DFT results

Compound; Symmetry; System; Method; Remark; Result; lab value
SnGe3; P3m1; (11-20) surface, 8.3 Å film, hydrogen-capped; r²SCAN; -; electron affinity χ 3.38 eV; -
rhombohedral YLaGa2O6; R32; -; GGA-PBE; -; "theoretical density 6.519 g cm⁻³; average distance from each atom to its closest neighbor 2.061 angstrom; unit cell dimension a 5.546 angstrom; unit-cell parameter c 13.29 angstrom; La–neighbour distance averaged over the 3 closest atoms 2.366 angstrom; Y–neighbour distance averaged over the 3 closest atoms 2.245 angstrom"; -
D023 ZrAl3; I4/mmm; -; r²SCAN; doubtful; mean density of states in a window of roughly ±0.4 eV centred on EF 0.233 states/eV per atom; -
Hf2VRh; P4/mmm; (110) surface, 6.8 Å film; CHGNet 0.3.0 (machine-learned potential); -; surface formation energy 1.25 J m⁻²; -
Sr3CaSi8; C222; -; r²SCAN; -; E_mix (ref. SrSi2 and CaSi2, both I41/amd) 5.212 meV atom⁻¹; -
rhombohedral NbBiLi2O6; R-3; Nb-site Sn (SnNb), 1 out of 4; GGA-PBE; -; "theoretical widest DOS gap near the Fermi level EF 1.081 eV; theoretical E_gap (HOMO-LUMO) 0.000 eV"; -
orthorhombic Pd2CoMn(1 1 0) slab; Pmmm; 8.9-Å-thick slab; r²SCAN; -; "mean density of states in a window of roughly ±0.2 eV centred on EF 0.462 states/eV per atom; spin polarization ratio near the Fermi energy -30.00 %; max. atomic spin moment ms 4.228 μ_B"; -
trigonal AlGaIn2N4; P3m1; Al-site Si (SiAl), 1 out of 4; SevenNet-0 (machine-learned potential); -; substitution energy 0.77 eV; -
tetragonal Ti2ZrN3; I4/mmm; neutral Zr-site vacancy (VZr), supercell size: 30 atoms, reference: pure elements; PET-OMat-S (machine-learned potential); -; E_form 3.34 eV; -
InBi; F-43m; (110) surface, 7.1 Å film; GGA-PBEsol; -; "average distance from each atom to its closest neighbor 2.910 angstrom; separation of the film's two opposite outermost atomic planes 5.315 angstrom; min. internuclear distance 2.908 angstrom"; -
rhombohedral NiCaPI; R3m; -; LDA; -; formation energy per atom -0.85 eV per atom; -
monoclinic KCsCl2; C2/m; -; PET-OMat-S+D3(BJ) (machine-learned potential); -; cell volume per atom 31.6 Å^3/atom; -
L12 AuAg3; Pm-3m; -; PW91; -; "mean density of states in a window of roughly ±0.4 eV centred on EF 0.276 states/eV per atom; arithmetic mean of the Voigt and Reuss shear moduli 27.55 GPa; Young's modulus (Voigt–Reuss–Hill average) 75.59 GPa; enthalpy of mixing ΔH_mix with respect to pure Fm-3m silver and Fm-3m gold -43.70 meV atom⁻¹"; -
rhombohedral GaAl3Sc2; R-3m; -; PET-OMAD-S (machine-learned potential); -; compression modulus 83 GPa; -
InSbSeTe2; R3m; I substituting for Te (6-fold site), 1 in 14; PBE+D3(BJ); -; substitution energy -0.55 eV; -
B2 YRh; Pm-3m; -; GGA-PBEsol; -; cell volume per atom 19.3 Å^3/atom; volume = 19.77 Å³/atom (diffraction)
orthorhombic NiPtFe2; Pmmm; -; GGA-PBE; -; "mean density of states in a window of roughly ±0.2 eV centred on EF 0.640 states/eV per atom; average vF 4.066 10⁵ m/s; spin polarization ratio near the Fermi energy -48.88 %; max. atomic spin moment ms 2.778 μ_B"; -
rhombohedral In2NSb(11-20) slab; R3m; 5.8-Å-thick slab; GGA-PBEsol; -; mean density of states in a window of roughly ±0.2 eV centred on EF 0.227 states/eV per atom; -
Al4PAs2Sb; -; (11-20) film, about 8 Å thick (on the ordered crystal's own axes); r²SCAN+D4; -; ionization energy 5.41 eV; -
trigonal Ga4In2Au3(0001) slab; P-3m1; 10.8-Å-thick slab; GGA-PBE; -; mean density of states in a window of roughly ±0.2 eV centred on EF 0.361 states/eV per atom; -
trigonal GaIn2N3(11-20) slab; P3m1; 5.1-Å-thick slab; GGA-PBEsol; -; surface formation energy 1.50 J m⁻²; -
hexagonal SiGeO4; P63; -; GGA-PBEsol; -; highest Γ-point phonon frequency of the simulation cell 1165 1/cm; -
cubic GaAl3As4; P-43m; -; GFN1-xTB (tight binding); -; cell volume per atom 22.2 Å^3/atom; -
Cs3RbF4; Pm-3m; -; GGA-PBEsol; doubtful; hole conductivity effective mass (directional harmonic mean) 1.703 mₑ; -